Computed values

As₂Ge₂Te₅ (space group No. 164), uniaxial strain ε = +0.5% along [112̄0] by revPBE → computed band gap 0.24 eV
FeMo₄S₈ (space group No. 216) by PET-OMat-S (machine-learned potential) → bulk modulus 88 GPa
scheelite-type MoO₄Sr (space group No. 88), uniaxial strain ε = +1% along [001] by HSE06@PBE → computed band gap 5.53 eV
ordered Ge₀.₁₂₅Si₀.₈₇₅C (space group No. 156), shear strain of +0.75% between the [11̄00] and [0001] directions by DFT (PBE) → mean distance to the nearest neighbour 1.899 Å, shortest distance from Si to its first shell of neighbours 1.882 Å, longest distance from Si to its first shell of neighbours 1.907 Å
GeSeSr₄Te₄ (space group No. 160) by rSCAN → hole mass (harmonic mean over directions) 0.545 m_e
GaAlO3 (space group Cm), +1.5% biaxial strain in the (001) plane by PBE+D4 → computed band gap 2.99 eV [experiment: GaAlO3 (alloy, R-3c): band gap = 6.45 eV (film, XPS energy-loss onset)]
ordered W₀.₂₅Mo₀.₇₅S₂ (space group No. 63) by PBE+D3(BJ) → computed band gap 0.78 eV
NaCoW2O8 (space group P2/c) by PBE+U → energy of formation -2.00 eV per atom
In₆S₂Se₃Te, 2D sheet, biaxially strained in plane by +2.4% by DFT (PBE) → mean distance to the nearest neighbour 2.672 Å, height between the outermost atoms 5.528 Å, shortest distance from S to its first shell of neighbours 2.590 Å, longest distance from S to its first shell of neighbours 2.590 Å
Cr₃MnSi₄ (space group No. 146), (0001) plane strained biaxially by +1.6%, remaining dimensions unchanged by DFT (PBE) (remark: doubtful) → largest spin moment on one atom 1.227 μB
ordered Hf₀.₇₅Ti₀.₂₅S₂ (space group No. 164) by rev-vdW-DF2 → computed band gap 0.45 eV
wurtzite InSb (space group P63mc) by DFT-LDA → lowest optical phonon at the zone centre (negative if imaginary) 29.15 cm⁻¹
Pt2CdSe3 (space group P-3m1) by PET-OMat-S (machine-learned potential) → energy of formation -0.42 eV per atom
ordered W₀.₅Mo₀.₅N (space group No. 25) by PET-OMAD-S (machine-learned potential) (remark: without LO-TO splitting) → top optical phonon 537 cm⁻¹
AgLuP₂Zn (space group No. 156), uniaxial strain ε = +2% along [0001] by SevenNet-0+D3(BJ) (machine-learned potential) → volume 18.4 Å³ per atom
CGeOPb (space group No. 160) by DFT (PBEsol) → lattice constant a 3.770 Å, lattice constant c 15.39 Å, density 8.093 g/cm³, mean distance to the nearest neighbour 2.119 Å